compound; space group; method; result; measured
PbSb2O6-type SrSb2O6; P-31m; DFT-HSE06; calculated band gap 4.83 eV; band gap = 5.0 eV (powder, optical)
Mg2PbP2 (magnesium lead phosphide); P-3m1; PBEsol's bands and phonons, by Fröhlich's formula; Fröhlich coupling α of the more strongly coupled carrier 0.7; -
Th3In; Pm-3m; DFT-r2SCAN; energy of formation -0.22 eV per atom; -
Ga3SbSe2Br2; Imm2; r2SCAN+rVV10; "density 4.73 g/cm³; energy above competing phases 37 meV/atom; cohesive energy 3.17 eV/atom"; -
BiThTe (bismuth thorium telluride); P4/nmm; r2SCAN+rVV10; "width of the hyperbolic range of photon energy 0.85 eV; chroma C* 8; lightness L* 68; redness a* -2; yellowness b* -7; least plasma energy over polarisations 1.29 eV"; -
KNi2S3; P-3m1; DFT-r2SCAN; "density 3.40 g/cm³; energy above competing phases 17 meV/atom; cohesive energy 3.91 eV/atom"; -
BaNbO2N; Ima2; DFT-r2SCAN; mean electron mass 0.24 electron masses; -
Cr2S2IBr; Pmm2; r2SCAN+rVV10; energy of formation -0.96 eV per atom; -
K2Li2Th3P4 (potassium lithium thorium phosphide); P3m1; r2SCAN+rVV10; "density 5.00 g/cm³; energy above competing phases 53 meV/atom; cohesive energy 4.62 eV/atom; states at Fermi level 0.52 per eV per atom"; -
K3V5O14 (potassium vanadium oxide); P31m; DFT-r2SCAN; "density 3.02 g/cm³; energy above competing phases -12 meV/atom; cohesive energy 5.53 eV/atom"; -
Tl2Te2Se; Pnma; evGW0; calculated band gap 1.18 eV; -
willemite-II Si3N4; -; DFT-PBEsol; density 3.46 g/cm³; Si3N4 (phase not stated): density = 3.2 g/cm³
TlAgS (thallium silver sulfide); Pnma; DFT-r2SCAN; "density-of-states mass of the electrons 0.58 mₑ; electron mass in the lightest direction 0.20 mₑ; electron mass in the heaviest direction 1.02 mₑ; electrons' distance to the next band at their edge 0.74 eV; density-of-states mass of the holes 1.06 mₑ; hole mass in the lightest direction 0.48 mₑ"; -
Tl4BaCl6 (thallium barium chloride); P4/mmm; r2SCAN+rVV10; net moment 0.00 μB per atom; -
Li2PtSi (lithium platinum silicide); P4/nmm; r2SCAN, from the optical spectrum; plasma energy of the free electrons 5.68 eV; -
Ac2CdH2 (actinium cadmium hydride); I4/mmm; DFT (LDA); volume 22.3 Å³ per atom; -